First-principles data

Calculations on CaMgSi (space group Pnma) with revPBE yield a lattice parameter a of 7.535 Å, a lattice constant b of 4.462 Å and a cell length c of 8.392 Å. Measurements on it find a = 7.441, b = 4.41, c = 8.292 Å (100 K, diffraction, on the paper's own axes).

Calculations on EuIr2Si2 (space group I4/mmm) with rVV10 yield a lattice parameter a of 4.152 Å and a cell length c of 10.209 Å. When EuIr2Si2 (I4/mmm) is measured, a = 4.084, c = 10.111 Å (300 K, synchrotron powder diffraction).

With vdW-DF3-opt2, we obtain for Ag7PbP3S12 (space group P21/c) a lattice parameter a of 10.796 Å, a lattice constant b of 9.770 Å, a cell length c of 21.193 Å and a β angle of 118.96 °.

With revPBE+D3, we obtain for 413 MAX phase AlTi4N3 a K_0 of 220 GPa. Measurements on it find a bulk modulus of 216 GPa (powder, synchrotron X-ray diffraction in a diamond anvil cell to 55 GPa).

Calculations on AuCu3-type LuPd3 with r2SCAN+D4 yield a lattice parameter a of 4.039 Å. In experiments on it, a = 4.036 Å (diffraction).

With PBE+D3, we obtain for PbBi2S4 (space group Pnma) an E_f of -0.49 eV/atom.

Calculations on Na2CdGe2Se6 (space group Cc) with r2SCAN-L yield an E_f of -0.69 eV/atom.

Calculations on BaZnP2O7 (space group P-1) with r2SCANh yield an E_f of -2.66 eV/atom.